Computed values

Within HSEsol, LuYSi₂O₇ [C2, no. 5] (on the lattice of LuInSi2O7) is found to have a calculated energy gap of 6.50 eV.
Within PET-OMat-S (machine-learned potential), zinc blende cadmium monoxide is found to have a G_VRH of 19.47 GPa, an E_Hill of 54.56 GPa, a C11 of 104.9 GPa, a C12 of 85.28 GPa, a C44 of 30.72 GPa and a VRH Poisson's ratio of 0.401.
Within PBEsol, Mg2SiO4 [Fd-3m] (-1.6% uniaxial strain along [110]) (remark: doubtful) is found to have a hole eff. mass (directional harmonic avg.) of 2.033 m₀.
InBAs₂ [P4̄m2, no. 115] (+3% biaxial strain in the (001) plane) was studied in r2SCAN (remark: without LO-TO splitting), where its ω_max(Γ) equals 563 cm-1.
Within LDA, GaAl2B2As5 [Imm2] (-3% uniaxial strain along [100]) is found to have a calculated minimum direct band gap of 0.191 eV.
Fe2Co3Pt [Cmmm] (-3% uniaxial strain along [001], other dimensions held) was studied in EAM (force field), where its E(ε) − E(0) equals 8.949 meV atom⁻¹ and its uniaxial stress σ (positive in tension) equals -8.546 GPa.
Within LDA, silicon(IV) sulfide [Pa3̄, no. 205] is found to have a ΔE relative to I4̄2d of 347.4 meV atom⁻¹.
Within rigid-ion Morse (force field), a sheet of NiO (+1% biaxial strain in its plane) is found to have a softest optical mode frequency at q = 0 (negative if unstable) of 464.0 cm-1.
cubic caesium lead bromide [Pm3̄m, no. 221] was studied in GW (G0W0 from PBE), where its calculated energy gap equals 2.73 eV.
As measured, Cu (Fm-3m) has a bulk modulus of 142 GPa (0 K). copper was studied in EAM (force field), where its K0 equals 138 GPa.
Within PBE, In2Ga2AlSb5 [Imm2] (remark: without LO-TO splitting) is found to have an ω_max(Γ) of 289 cm-1.
ZnMg₃O₄ [Pm3̄m, no. 221] (+1% uniaxial strain along [110]) was studied in HSE06@PBE, where its calculated energy gap equals 3.93 eV.
Within PET-OMat-S (machine-learned potential), GaInCu₂O₄ [P3̄m1, no. 164] (+0.8% biaxial strain in the (10-10) plane) (remark: without LO-TO splitting) is found to have an ω_max(Γ) of 673 cm-1.
cadmium metastannate [C2/m, no. 12] (-1% biaxial strain in the (001) plane) was studied in r2SCAN (remark: doubtful), where its hole eff. mass (directional harmonic avg.) equals 2.778 m₀.
Ge₂Bi₂Te₅ [Cm, no. 8] (+2% biaxial strain in the (100) plane) was studied in GLLB-SC, where its calculated minimum direct band gap equals 0.761 eV.
Na₂BiAsSnS₆ [P3, no. 143] was studied in SevenNet-l3i5 (machine-learned potential), where its atomic volume equals 24.5 Å3/atom.
Ti₂SrCaO₆ [Pmm2, no. 25] (-1% biaxial strain in the (001) plane) was studied in r²SCANh, where its calculated energy gap equals 3.39 eV.
titanium orthosilicate [P2, no. 3] was studied in PBE, where its atomic volume equals 17.0 Å3/atom.
When TlBiS2 (R-3m) is measured, the band gap is 0.4 eV. thallium bismuth disulfide [R3̄m, no. 166] was studied in HSE06@PBE, where its calculated energy gap equals 0.61 eV.
BiMg₂Sb₃O₁₂ [Cmm2, no. 35] was studied in PBEsol, where its Debye temperature from elastic wave velocities equals 534.6 K.
HfVO4 [Pc] was studied in PBEsol, where its formation energy per atom equals -2.98 eV per atom.
Within PET-OMat-S (machine-learned potential), strontium gallium tantalate [Fm3̄m, no. 225] is found to have a softest optical mode frequency at q = 0 (negative if unstable) of -102.5 cm-1.
Within CHGNet 0.3.0 (machine-learned potential), K2Se3 [Cmc21] (-3% biaxial strain in the (010) plane) (remark: doubtful: it relaxed to a cell whose proportions differ from the given one's by over 8%; without LO-TO splitting) is found to have an ω_max(Γ) of 168 cm-1.
Ga4AlP5 [R3m] was studied in GFN1-xTB (tight binding), where its atomic volume equals 22.3 Å3/atom.
As measured, Ag (Fm-3m) has a volume of 17.06 Å³/atom (diffraction). metallic silver was studied in SCAN, where its atomic volume equals 17.1 Å3/atom.
Within PET-OMAD-S (machine-learned potential), ZrGeSiN₄ [Cm, no. 8] is found to have a softest optical mode frequency at q = 0 (negative if unstable) of 58.79 cm-1.
V₂Ti [Fd3̄m, no. 227] was studied in PET-OMat-S (machine-learned potential), where its atomic volume equals 15.0 Å3/atom.
fluorite ruthenium oxide was studied in MACE-MPA-0 (machine-learned potential), where its total energy with respect to the rutile-type structure equals 316.6 meV atom⁻¹.
Within HSE06@PBE, an atomically thin sheet of GaIn₅Te₆ is found to have a calculated energy gap of 1.98 eV.
Within PET-OMat-S (machine-learned potential), Mg₃HgS₃Se [P3m1, no. 156] is found to have a formation energy per atom of -1.08 eV per atom.
Within PBEsol, Ga₃InO₆ [Cm, no. 8] is found to have a formation energy per atom of -1.71 eV per atom.
Rb2PbO3 [Cmcm] was studied in PBEsol, where its maximum first-shell Pb–neighbour separation r_max equals 2.192 Å.